Q: What does r2SCAN+rVV10 give for Zr2InBi2 (P4/mbm)?
A: The ωp is 2.58 eV, the RMS Fermi velocity is 3.40 ×10⁵ m/s, the electrical resistivity times electron MFP is 26.6 ×10⁻¹⁶ Ω m², the lowest Drude plasma frequency is 2.39 eV, the max. plasma freq. is 2.93 eV and the ρλ product along the best axis is 19.5 ×10⁻¹⁶ Ω m².

Task: estimate the r²SCAN result for tetragonal LaAgAl₅ (P4/mmm).
Answer: formation enthalpy -0.15 eV atom⁻¹

Q: What does r²SCAN give for orthorhombic ScMg₂Ni (Cmcm)?
A: The ωp is 4.27 eV, the RMS Fermi velocity is 4.44 ×10⁵ m/s, the electrical resistivity times electron MFP is 12.7 ×10⁻¹⁶ Ω m², the lowest Drude plasma frequency is 3.93 eV, the max. plasma freq. is 4.79 eV and the ρλ product along the best axis is 10.4 ×10⁻¹⁶ Ω m².

Task: estimate the r²SCAN result for monoclinic La₆RuGa₃ (P2₁/c).
Answer: ωp 1.68 eV, RMS Fermi velocity 2.08 ×10⁵ m/s, electrical resistivity times electron MFP 39.8 ×10⁻¹⁶ Ω m², lowest Drude plasma frequency 1.55 eV, max. plasma freq. 1.76 eV and ρλ product along the best axis 37.7 ×10⁻¹⁶ Ω m²

Q: What does HSE give for NaTl4Np3O12 (Im-3m)?
A: The maximum absolute site-projected moment within Np spheres is 0.89 μB.

Q: What does r²SCAN give for hexagonal LaMn₂Ni₃ (P6/mmm)?
A: The La local moment is -0.14 μB, the Mn local moment is 3.56 μB and the Ni local moment is 0.61 μB.
In experiments on LaMn2Ni3 (P6/mmm), the ordered moment is 0.04 μB (powder, for Ni, 30 K, neutron diffraction). In experiments on LaMn2Ni3 (alloy, P6/mmm), the ordered moment is 2.45 μB (for Mn, 30 K, neutron powder diffraction).

Task: estimate the r²SCAN result for cubic TiCo₄Ir (F-43m).
Answer: average partial charge on titanium by Bader partitioning 1.51 e, average partial charge on cobalt by Bader partitioning -0.11 e and average partial charge on iridium by Bader partitioning -1.08 e

Q: What does r2SCAN+rVV10 give for cubic NaAg₃HfSe₄ (P-43m)?
A: The electron effective mass is 0.30 m0.